Calculated properties

formula & symmetry & case & method & result & experiment \\
\hline
LiReMn₂H₆ & R3̄ & - & r²SCAN+rVV10 & maximum atomic magnetic moment μ_max 3.65 μB; Js 0.00 T; energy by which FM order is favored over the best competing order -209.3 meV per magnetic atom & - \\
Cs₃TlPoS & P1̄ & - & HSE & computed smallest direct gap 2.47 eV & - \\
TaMnFe₄Ge₂ & R3̄m & - & GGA-PBE & net spin moment 0.50 μ_B/atom & - \\
PdBr₂ & C2/c & - & HSE & computed energy band gap 1.85 eV & - \\
tetragonal LaBiOS₂ & - & - & HSE & computed smallest direct gap 1.24 eV & band gap 1.1 eV (layered BiS2-type, ceramic, 300 K, ultraviolet photoemission) \\
perovskite SrBiO₃ & - & - & r²SCAN & net spin moment 0.00 μ_B/atom & - \\
Li₂Mg₃Te₄ & P4̄3m & - & HSEsol & computed smallest direct gap 3.35 eV; mass density 3.70 g/cm^3 & - \\
RbScOF₂ & I4/mmm & - & GGA-PBE & mass density 4.00 g/cm^3; E_hull (compound itself excluded from the hull) 85 meV per atom; E_coh 5.36 eV/atom & - \\
MgMoO₄ & F4̄3m & - & r²SCAN & V/N 25.9 Å3/atom & MgMoO4 (C2/m): volume 13.23 Å³/atom (293 K, diffraction) \\
TmCuSn & P6₃mc & - & GGA-PBE & mass density 9.20 g/cm^3; E_hull (compound itself excluded from the hull) -88 meV per atom; electronic DOS g(EF) 0.14 per eV per atom & - \\
MgSO₄ & I4₁/amd & - & GGA-PBE & mass density 3.10 g/cm^3; E_hull (compound itself excluded from the hull) 83 meV per atom; E_coh 4.68 eV/atom & MgSO4 (orthorhombic, Cmcm): density 2.96 g/cm³; MgSO4 (phase not stated): cohesive energy 4.668 eV per atom (from formation enthalpy) \\
Ba₂OTe & P4/nmm & - & the RPA on the volume (on PBEsol's orbitals) & V_RPA 31.76 Å3/atom & volume 31.49 Å³/atom (200 K, diffraction) \\
Ti₆PdSb & P6₃/mmc & - & r²SCAN & V/N 17.1 Å3/atom & - \\
LuHfTaO₆ & Pc & - & r²SCAN, of the electrons alone, at long wavelengths & optical index n 2.122; Δn 0.086 & - \\
Cs₂AgH₃ & P2₁/c & - & HSE & bandgap calculated with the HSE06 hybrid functional 3.14 eV & - \\
Mn3Co7Ni2Ge4 & R-3m & - & r²SCAN & mass density 8.78 g/cm^3; E_coh 4.46 eV/atom; electronic DOS g(EF) 0.306 per eV per atom & - \\
InSnTe & R3̄m & - & r²SCAN+rVV10 & mass density 5.63 g/cm^3; E_hull (compound itself excluded from the hull) 15 meV per atom; E_coh 3.12 eV/atom & - \\
MnSeO₄ & Cmcm & - & PBEsol+DMFT at 600 K & proportion of states on the magnetic ions at the poorer edge of the DMFT band gap, defined as 0 if the gap is absent or set by a broad band 0.0 %; DMFT lasting moment m averaged over the Mn sites 4.8 μB & - \\
orthorhombic KH₂AsO₄ & - & - & r²SCAN+rVV10 & formation energy per atom -1.50 eV/atom & KH2AsO4 (I-42d): formation enthalpy -271.2 kcal/mol (298 K) \\
Cs₃CoO₄ & Pmma & - & r²SCAN+U & V/N 24.2 Å3/atom & - \\
LuCoPb & P-62m & - & r²SCAN & formation energy per atom -0.20 eV/atom & - \\
Mn₃Si & I4/mmm & - & r²SCAN & maximum atomic magnetic moment μ_max 3.33 μB; Js 0.26 T; abs(P(EF)) 77 %; energy by which FM order is favored over the best competing order -159 meV per magnetic atom & Mn3Si (Heusler type, Fm-3m): ordered moment 2 μB (for Mn, Mn I site, approximate) \\
CrVCl₄ & C2/c & - & r²SCAN+U & maximum atomic magnetic moment μ_max 3.45 μB; Js 0.00 T; energy by which FM order is favored over the best competing order -18 meV per magnetic atom & - \\
MoFeP & Pnma & spin-restricted & r²SCAN & computed energy band gap 0.00 eV & - \\